Calculated properties

GGA-PBEsol run on V3Zn6Al2Ga in C2/m, at 4 GPa (remark: without LO-TO splitting) finished: maximum zone-center phonon frequency (no LO-TO splitting) = 371 cm⁻¹
WC run on TiRhAs in P-62m finished: calculated electronic band gap = 0.00 eV
HSE12s run on La2Pd2PBiO2 in P4mm finished: density of states N(E) averaged over approximately E_F ± 0.2 eV = 0.365 states/eV per atom
PBEsol+SOC run on MoIr in P4/mmm finished: density of states N(E) averaged over approximately E_F ± 0.2 eV = 0.537 states/eV per atom, average Fermi velocity = 6.965 10⁵ m/s
GGA-PBEsol run on InGaScAsS3 in Cm finished: orientationally averaged effective hole mass (harmonic average) = 0.460 m0, isotropic shear modulus μ (Hill approximation) = 7.59 GPa, modulus of elasticity (Hill average) = 20.73 GPa, highest zone-center phonon frequency of the computed cell = 405.3 cm⁻¹, mixing enthalpy with respect to Cm Ga2ScAsS3 and Cm In2ScAsS3 = 15.76 meV per atom, polycrystalline Poisson's ratio ν (Hill average) = 0.365
AM05 run on dicobalt boride in I4/mcm finished: volume = 8.3 Å³ per atom; vs expt.: volume = 8.85 Å³/atom (diffraction)
HSE06 run on KHBr2 in I4/mcm finished: calculated minimum direct band gap = 5.675 eV
LDA run on Ta2CSb in P63/mmc finished: ΔH_f = -0.38 eV atom⁻¹
GFN1-xTB (tight binding) run on In2AsP in Cm finished: volume = 27.2 Å³ per atom
GW (G0W0 from HSE06) run on ferroelectric LN in R3c finished: calculated minimum direct band gap = 5.734 eV; vs expt.: smallest direct gap = 4.0 eV (single crystal, 298 K, direct transition)
mBEEF run on NbCoNiAl in F-43m, at 6 GPa finished: net magnetization = 0.41 μB per atom
r²SCAN run on PbMg2CdTeSSe2 in P1 finished: ε(0) = 10.4